{"formula": "rhombohedral BiSb₃Te₆", "sg": "R3m", "case": "+1% biaxial strain in the (0001) plane, other dimensions held", "experiment": "unstrained BiSb3Te6 (alloy, R-3m): band gap = 0.17 eV (FTIR absorption edge)", "xc": "DFT (LDA)", "theoretical bandgap [eV]": 0.0}
{"formula": "Ga4PAs3", "sg": "Amm2", "experiment": "Ga4PAs3 (alloy, F-43m): band gap = 1.72 eV (film, photoluminescence)", "xc": "DFT-HSE06", "theoretical bandgap [eV]": 1.5}
{"formula": "cubic TiCo₂Hg", "sg": "Fm3̄m", "xc": "DFT (LDA)", "volume [Å³/atom]": 13}
{"formula": "tetragonal Fe₆PtNi", "sg": "P4/mmm", "case": "-1.5% uniaxial strain along [100]", "xc": "SevenNet-0 (machine-learned potential)", "E_strain [meV per atom]": 0.817, "stress along the uniaxial loading direction (positive for tension) [GPa]": -0.653}